DFT results

| Crystal | Symmetry | Case | Method | Remark | Volume per atom [A^3/atom] | measured |
|---|---|---|---|---|---|---|
| rutile SnO₂ | P4₂/mnm | +1.6% biaxial strain in the (001) plane | LDA | - | 12.0 | unstrained SnO2 (P42/mnm): volume = 11.92 Å³/atom (diffraction) |
| Ba3WS6 | Fm-3m | - | PBE | - | 29.3 | - |
| TiMoVN₃ | Imm2 | at 6 GPa | r2SCAN | - | 9.3 | - |
| HfTaNb₄N₆ | Pm | -1.2% uniaxial strain along [010] | PBEsol | doubtful: it relaxed to a cell whose proportions differ from the given one's by over 8% | 10.5 | - |
| HfPtSe₄ | P3̄m1 | - | PBE+D3(BJ) | - | 22.4 | - |
| TlAl₂P₃ | I4̄m2 | - | LDA | - | 21.9 | - |
| ordered PtSn₀.₅Si₀.₅ | Pmn2₁ | -1% biaxial strain in the (001) plane | PBEsol | - | 16.8 | - |
| GaAlSb2 | P-4m2 | - | PET-OMAD-S+D3(BJ) (machine-learned potential) | - | 27.9 | - |
| IrCu₃ | Cmmm | - | PET-OMat-S (machine-learned potential) | - | 12.9 | - |
| spinel Lu₂CdS₄ | - | +0.8% biaxial strain in the (001) plane | r2SCAN | - | 24.4 | unstrained Lu2CdS4 (Fd-3m): volume = 23.41 Å³/atom (diffraction) |
| Ni₃Cu | I4/mmm | -3% uniaxial strain along [110] | SevenNet-l3i5 (machine-learned potential) | - | 10.9 | - |
| ZnN₂O₆ | Pa3̄ | - | SevenNet-l3i5 (machine-learned potential) | - | 12.3 | - |
| Ba₂TiSnO₆ | P4/mmm | +2.4% biaxial strain in the (001) plane | optB88-vdW | - | 14.1 | - |
| Fe₂PtCo | Pmmm | - | PBEsol | - | 12.2 | - |
| ordered Hf₀.₅Zr₀.₅N | Pmmn | +1% biaxial strain in the (001) plane | r2SCAN | - | 12.0 | - |
| MgSnO₂ | P2₁/m | at 9 GPa | PBE+D3(BJ) | - | 13.5 | - |